DFT (PBE) predicts that an isolated sheet of TiSnF8 (+1% biaxial strain in its plane) has an ionisation energy of 10.71 eV. DFT (PBE) predicts that wolframite-type ScTaO4 (space group P2/c) (-1.5% biaxial strain in the (001) plane) has a computed minimum vertical band gap of 4.188 eV. RPBE gives an isolated sheet of HfPtS4 an electron affinity χ of 5.17 eV. DFT (PBEsol) predicts that MnAu2 (space group I4/mmm) (+3% biaxial strain in the (001) plane) has a volume of 16.6 Å3/atom. r²SCAN+D4 predicts that an isolated sheet of GaS (+2.4% biaxial strain in its plane) has a computed E_gap of 2.41 eV. RPBE predicts that a sheet of ZrRe2O8 has a vacuum work function of 5.10 eV. PBE+D3(BJ) predicts that BiSb3S2Te4 (space group Cm) has a minimum first-shell distance around Bi of 3.022 Å and a distance from Bi to its farthest first-shell neighbor of 3.213 Å. DFT (r2SCAN) predicts that HfTi2Mo3N6 (space group P3m1) (+0.8% biaxial strain in the (0001) plane) has a volume of 10.3 Å3/atom. DFT (r2SCAN) gives SrPbNd4O8 (space group Amm2) (remark: doubtful) an orientationally averaged effective hole mass (harmonic average) of 5.982 m₀. DFT (PBE) predicts that α-Ga2O3 (space group R-3c) (+1% biaxial strain in the (0001) plane, other dimensions held) has a computed E_gap of 2.13 eV. Experimentally, unstrained Ga2O3 (α, corundum, R-3c) has a band gap of 5.1 eV. DFT (r2SCAN) predicts that GaSb (space group Immm) (remark: doubtful: it includes the strain energy of another functional's geometry) has a ΔEf of 0.07 eV/atom. In the lab, GaSb (F-43m) shows a formation enthalpy of -41.8 kJ/mol (298 K). DFT (r2SCAN) gives TlI (space group Cmcm) a D_calc of 6.836 g cm⁻³, an average nearest-neighbor distance of 3.345 Å, a unit-cell parameter a of 4.671 Å, a length of lattice vector b of 13.11 Å, a c of 5.258 Å and a mean bond length between the Tl site and its 9 nearest neighbours of 3.687 Å. Experiment gives it a density of 7.1 g/cm³ (yellow rhombic) and a = 4.582, b = 12.92, c = 5.251 Å (diffraction, on the paper's own axes). PBE+U gives Na3Ni2F7 (space group I4/mmm) a ΔEf of -2.63 eV/atom. PBEsol0 predicts that Pb3HfTi2O9 (space group Cmmm) has a computed minimum vertical band gap of 4.014 eV. PET-OMat-S (machine-learned potential) predicts that Sr2GaVO6 (space group P4/mmm) has a volume of 12.0 Å3/atom. SevenNet-l3i5 (machine-learned potential) predicts that HfZrNb2O8 (space group C222) has a minimum optical phonon frequency ω_min at the Γ point (imaginary modes negative) of 81.18 cm^-1. DFT (PBEsol) gives ScAl5N6 (space group C2/m) (+2% uniaxial strain along [010]) an orientationally averaged effective hole mass (harmonic average) of 0.560 m₀, an E_strain of 4.962 meV per atom and a uniaxial stress (tension positive) of 8.915 GPa. HSEsol gives Nb2WVO8 (space group Cmm2) a computed E_gap of 0.00 eV. PET-OMat-S (machine-learned potential) predicts that KNi2In9 (space group P6/mmm) (-1% biaxial strain in the (11-20) plane) has a volume of 24.7 Å3/atom. In the lab, unstrained KNi2In9 (P6/mmm) shows a volume of 23.64 Å³/atom (293 K, diffraction). DFT (PBE) gives ordered Ga0.25Al0.75N (space group P-43m) a volume of 10.9 Å3/atom. DFT (PBE) gives HfTiB2 (space group R-3m) a density of states within about 0.2 eV of the Fermi energy of 0.544 states/eV per atom, a mean magnitude of the group velocity on the Fermi surface of 5.086 10⁵ m/s, a direction-averaged ωp of 5.953 eV, a Drude ħω_p (ab-plane component) of 5.961 eV, a ħω_p,c of 5.938 eV and an orientationally averaged ρλ figure of merit of 8.237 10⁻¹⁶ Ω m². GFN1-xTB (tight binding) predicts that ReMo3S8 (space group P-6m2) (remark: doubtful: it relaxed to a cell whose proportions differ from the given one's by over 8%) has a minimum optical phonon frequency ω_min at the Γ point (imaginary modes negative) of 11.37 cm^-1. DFT (r2SCAN) predicts that Ag3In (space group P-6m2) has a bulk modulus B of 84 GPa. DFT (PBEsol) predicts that KLaZr2O6 (space group I-42m) has a volume of 13.6 Å3/atom.